{"compound": "gamma-TiCu", "space_group": "P4/nmm", "system": "+2.25% shear strain between [001] and [100]", "method": "PBEsol+D3(BJ)-ATM", "electronic density of states near the Fermi level (within about 0.2 eV) [states/eV per atom]": 0.580, "Fermi velocity averaged over the Fermi surface [10⁵ m/s]": 4.018, "strain energy per atom [meV per atom]": 2.280, "shear component of the stress tensor [GPa]": 2.418}
{"compound": "orthorhombic C6H11AuCl2S3", "space_group": "P212121, #19", "system": "uniaxial strain ∥ [001]: +2%", "expt.": "unstrained C6H11AuCl2S3 (P212121): volume 12.47 Å³/atom (173 K, diffraction)", "method": "r2SCAN+D3(BJ)", "mean atomic volume [Å3/atom]": 12.2}
{"compound": "monoclinic InLuGe2O7", "space_group": "C2/m, #12", "method": "revPBE0", "photon energy at which the absorption coefficient reaches 10 μm⁻¹ [eV]": 6.440, "reflectivity at 589 nm [%]": 8.190, "n(589 nm)": 1.802, "extinction coefficient k at 589 nm": 0.000, "n(193 nm)": 2.143, "extinction coefficient k at 193 nm": 0.147}
{"compound": "TiSn4C5", "space_group": "P3m1", "method": "HSE06 hybrid DFT", "remark": "doubtful: it includes the strain energy of another functional's geometry", "ΔEf [eV atom⁻¹]": 0.58}
{"compound": "orthorhombic ordered MgSe0.125Te0.875", "space_group": "Pmm2, #25", "system": "uniaxial strain ∥ [010]: +4.5%", "method": "DFT-LDA", "calculated energy band gap [eV]": 1.87}
{"compound": "tetragonal LaAu2Hg2", "space_group": "I4/mmm, #139", "method": "GAM", "mean atomic volume [Å3/atom]": 27.3}
{"compound": "hexagonal TaCo5", "space_group": "P-62m, #189", "method": "SevenNet-l3i5 (machine-learned potential)", "ΔEf [eV atom⁻¹]": -0.12}
{"compound": "Mg2Hg2Zn3CuS8", "space_group": "Pm", "method": "r2SCAN meta-GGA", "reflectivity at 589 nm [%]": 15.87, "n(589 nm)": 2.301, "extinction coefficient k at 589 nm": 0.209, "n(193 nm)": 2.583, "extinction coefficient k at 193 nm": 1.361}
{"compound": "orthorhombic indium tantalate", "space_group": "Cmcm, #63", "system": "under biaxial strain of -0.8% in the (001) plane", "expt.": "unstrained InTaO4 (P2/c): volume 11.98 Å³/atom (diffraction)", "method": "HSE06 hybrid DFT", "mean atomic volume [Å3/atom]": 14.8}
{"compound": "VNi5", "space_group": "C2/m", "system": "on the lattice of TiNi5", "method": "vdW-DF-cx", "electronic density of states near the Fermi level (within about 0.2 eV) [states/eV per atom]": 1.087}
{"compound": "monoclinic Hf2IrSi2", "space_group": "C2/m, #12", "system": "at 2 GPa", "method": "DFT (PBEsol)", "mean atomic volume [Å3/atom]": 16.0}
{"compound": "PbZrO3", "space_group": "Amm2", "method": "EV93", "me* [m_e]": 0.38}